Computed values

LaW8C9 (Cc, #9), intermediate pair; BEEF-vdW (remark: doubtful: it includes the strain energy of another functional's geometry); defect pairing energy (negative when pairing is favourable): -0.913 eV
FeCoPt(1 1 0) slab (I4mm, #107), 7.6 Å thin film; HSEsol; density of states within about 0.2 eV of the Fermi energy: 0.338 states/eV per atom; degree of spin polarisation around E_F: -42.50 %; maximum atom-resolved spin moment: 3.485 μB
CaZnSn (P63mc), (10-10) surface, 4.0 Å film; HSE06; calculated bandgap energy: 0.00 eV
orthorhombic palladium monosilicide, point defect Sn_{Si}, site fraction 1/16; MS-PBEl; density of states within about 0.4 eV of the Fermi energy: 0.272 states/eV per atom
In2Ga2N3As(11-20) slab (R3m, #160), 7.1 Å thin film; r2SCAN+D3(BJ)-ATM; electron affinity (EA): 4.53 eV
LaPd8Cu4 (C2/m, #12), neutral point defect Pd_{i}, 26 atoms per supercell; r2SCAN; largest host-atom relaxation distance: 2.585 Å
Zr3ZnO(1 1 0) slab (Cmcm, #63), 9.7 Å thin film; r2SCAN; E_vac − E_F: 3.47 eV
CaScHf2N4 (Imma), (110) surface, 9.1 Å film; PBEsol; E_vac − E_F: 2.32 eV
CsRbCdHgSb2 (P3m1, #156), point defect In_{Hg}, site fraction 1/4; PBEsol (remark: doubtful: this method may have relaxed the cell to another structure than the given one); substitution energy E_sub: 0.57 eV
Cs2PdH4 (I4/mmm, #139); RPA@r2SCAN; ΔH_f: -0.31 eV per atom
Ca5Ge3 (I4/mcm), neutral He interstitial, 32-atom cell; r2SCAN (remark: doubtful: the average over energy may be far from the value at the Fermi level itself, and can even change the other way); density of states within about 0.4 eV of the Fermi energy: 0.422 states/eV per atom
Sc2InAlN4 (R3m, #160); r2SCAN; unit cell dimension a: 6.280 Å; c lattice constant: 30.69 Å
Ta2NbAl2(1 0 0) slab (P4/mbm, #127), 13.9 Å thin film; r2SCAN; E_vac − E_F: 4.33 eV
kesterite CZTSe (I-4, #82); HISS (remark: doubtful); calculated maximum bandgap in the neighbourhood of the Fermi energy: 1.414 eV [experimental value: band gap 0.93 eV (tetragonal (kesterite or stannite), 300 K, spectroscopic ellipsometry)]
stannite-type Cu2ZnGeTe4, point defect Nb_{Cu}, site fraction 1/8; HSE06 (remark: doubtful: it includes the strain energy of another functional's geometry); substitution energy E_sub: 1.85 eV
discandium carbide (P-3m1, #164); SevenNet-l3i5 (machine-learned potential); ΔH_f: -0.48 eV per atom
Zr2Ta2Rh (I4/mmm), (110) surface, 9.4 Å film; PBEsol; surface energy per unit area: 2.15 J/m^2
Ca5MgS6 (C2/m, #12), point defect In_{Ca} (site 1 of 3), 5% In substitution; HSE06; calculated maximum bandgap in the neighbourhood of the Fermi energy: 1.895 eV; calculated energy gap between occupied and unoccupied states: 0.858 eV; total magnetization of the cell: 1 μB; maximum atom-resolved spin moment: 0.376 μB
MgHfNi4 (F-43m, #216), neutral point defect Ni_{Mg}, 24-atom cell, μ_i = μ_i(pure element); PBEsol; formation energy: 0.01 eV
MgYPd2 (P4/mmm, #123); PET-OMat-S (machine-learned potential); lowest Γ-point phonon frequency excluding acoustic modes (imaginary reported as negative): 92.15 cm-1
Zr3Mn3Ge2Si (P-62m, #189); PBEsol (remark: without LO-TO splitting); highest optical phonon frequency at Γ: 408 cm-1
TiIrPt2 (P4/mmm, #123), point defect Ag_{Pt}, site fraction 1/16; HSE06; substitution energy E_sub: 1.76 eV
FeRhCoGa (F-43m, #216); HSE06 (remark: doubtful: it includes the strain energy of another functional's geometry); ΔH_f: -0.63 eV per atom
IrPTe (Pca21), (010) surface, 12.1 Å film; r2SCAN+SOC (remark: doubtful: it includes the strain energy of another functional's geometry); surface energy per unit area: 0.81 J/m^2